Computed values

CoRu(001) surface [P2/m], 6.4 Å thick layer / PBE (remark: doubtful) / density of states within about 0.2 eV of the Fermi level 1.563 states/eV per atom
KNaCl2 [P4/mmm], neutral vacancy on the Na sublattice, 32-atom cell, μ_i = μ_i(pure element) / r²SCAN / formation energy 5.12 eV
FeN, (110)-oriented film, about 9 Å thick, with aluminum in place of the outermost iron / LDA / density of states within about 0.2 eV of the Fermi level 0.460 states/eV per atom
wurtzite InP [P63mc], (10-10) surface, 10.9 Å film / HSE06@PBE / ionization energy 5.55 eV; vs experiment: InP (F-43m): ionisation energy 5.7 eV (photoemission threshold)
Sn3SSe5 [R3], two-dimensional structure, 2 monolayers / PBE+D3(BJ) / cleavage energy 0.36 J/m2
LuInO3 [R-3], (10-11) surface, 9.2 Å film / HSE06@PBE / electron affinity 3.09 eV
MoTaS4, two-dimensional structure / PBEsol / density of states within about 0.4 eV of the Fermi level 0.432 states/eV per atom
IrWO4(100) surface [Cmmm], 13.2 Å thick layer / BLYP / work function 5.38 eV
Al6Cu2NiCo(11-20) surface [P3m1], 4.0 Å thick layer / r²SCAN / work function 4.59 eV
SbGaSe2Te [R3m], two-dimensional structure, thickness 1 layer / r²SCAN (remark: doubtful: it includes the strain energy of another functional's geometry) / cleavage energy 0.05 J/m2
MoWNbC3(010) surface [Amm2], 4.4 Å thick layer / PBE / density of states within about 0.2 eV of the Fermi level 0.716 states/eV per atom
rutile TiO2, Al-for-Ti substitution, +1.2% biaxial strain in the (001) plane, 1/8 doping / PET-OMAD-S+D3(BJ) (machine-learned potential) / substitution energy 2.48 eV
Na8TeSeO10 [P1] / MACE-MPA-0 (machine-learned potential) / volume 12.7 Å³/atom
Cs2SnBr2I4 [Imm2] / HSE06@PBE / calculated band gap 1.25 eV; vs experiment: Cs2SnBr2I4 (alloy, Fm-3m): optical gap 1.4 eV (film, UV-vis-NIR absorption edge)
CrVBr6, two-dimensional structure / r²SCAN / work function 6.20 eV
BN [P-6m2], sheet, 2 layers / rev-vdW-DF2 / mean electron effective mass 0.95 m_e
Ti2SrBaO6 [Amm2] / r2SCAN0 / calculated band gap 4.38 eV; vs experiment: Ti2SrBaO6 (alloy, Pm-3m): band gap 3.46 eV (film, optical absorption edge)
GaLiNaH2(110) surface [I4mm], 6.4 Å thick layer / PBE / work function 3.39 eV
MoTa2 [Fmmm] / EAM (force field) / volume 17.1 Å³/atom
HfZr2CN2 [Imm2], Cl substituting for N (site 1 of 2), 25% Cl / revPBE / density of states within about 0.4 eV of the Fermi level 0.291 states/eV per atom
rhombohedral AlLaO3(11-20) surface, 10.7 Å thick layer / PBEsol / electron affinity 2.57 eV
Mg4Na4Sb3P [Cm] / MACE-MPA-0 (machine-learned potential) / bulk modulus 26 GPa
Sn2Si3C4Ge(11-20) surface [R3m], 5.1 Å thick layer / PBEsol / density of states within about 0.2 eV of the Fermi level 0.324 states/eV per atom
laitakarite (Bi4Se3) [R-3m], neutral vacancy on the Se sublattice (3-fold site), in the selenium-rich limit, using a cell of 28 atoms / PBE+D3(BJ) / formation energy 2.01 eV